Computed values

- Ti3Ni2Al4 in C222: LDA volume 14 Å³/atom
- wurtzite GaAs in P6_3mc, under 2 GPa: bond-order (force field) volume 22 Å³/atom [experiment: GaAs (F-43m) at ambient pressure: volume 22.59 Å³/atom (diffraction)]
- HfTiO4 in Pmmn, under 2 GPa: optB88-vdW volume 11 Å³/atom
- In2PAs in P-4m2, under 1 GPa: LDA volume 25 Å³/atom
- CsRb3H4 in Pm-3m, uniaxial [110] strain of +0.75%: GGA-PBE volume 29 Å³/atom
- VHfTaS6 in P3m1, uniaxial [1-100] strain of +2%: PBE+D3(BJ) volume 19 Å³/atom
- Cd3Mg4O7 in Imm2, uniaxial [010] strain of +0.5%: GGA-PBEsol volume 14 Å³/atom
- MgTaNbO6 in P-42_1m, (001)-plane biaxial strain: -1.2%: GGA-PBEsol volume 11 Å³/atom
- Pb6S3SeTe2 in C2/m, (100)-plane biaxial strain: -1%: LDA volume 27 Å³/atom
- Y3AlN4 in P3m1: GGA-PBEsol volume 16 Å³/atom
- Ta2VC3 in Immm, (100)-plane biaxial strain: -1.5%: PET-OMat-S (machine-learned potential) volume 10 Å³/atom
- TaNbN2 in P-6, (0001)-plane biaxial strain: -1.5%: PET-MAD-S 1.6 (machine-learned potential) volume 11 Å³/atom